Computed values

crystal	symmetry	system	theory	remark	result	expt.
orthorhombic ordered Sn0.5Si0.5O2	Cmmm, no. 65	-2% biaxial strain in the (001) plane	DFT (PBEsol)	without LO-TO splitting	highest Γ-point phonon frequency 868 1/cm	-
rhombohedral AuAlAsI	R3m, no. 160	+1.6% biaxial strain in the (0001) plane	DFT (PBE)	-	E_strained − E_unstrained 3.558 meV per atom; average in-plane stress (tensile positive) 1.238 GPa	-
TiSSe	P-6m2	-	DFT-LDA	doubtful	DOS near EF (about ±0.2 eV) 0.391 states/eV per atom	-
γ′-trinickel aluminide	Pm-3m, no. 221	-	DFT (PBEsol)	-	DOS near EF (about ±0.2 eV) 0.904 states/eV per atom; average Fermi velocity 2.379 10⁵ m/s; spin polarization near EF -39.00 %; largest local spin magnetic moment μ_spin 0.239 μ_B; direction-averaged Drude plasma frequency 4.391 eV; bulk resistivity × MFP, directional mean 9.490 10⁻¹⁶ Ω m²	ordered moment = 0.075 μB (cubic Cu3Au type (L1_2), for Ni, magnetisation)